Y2CI2 (P-3m1): calculated and measured properties

Lattice constant a: experiment: 3.922 Å | calculated: HSE06+D3 3.84 Å; r²SCAN+D3(BJ) 3.856 Å
Lattice constant c: experiment: 10.404 Å | calculated: r²SCAN+D3(BJ) 10.48 Å; HSE06+D3 10.64 Å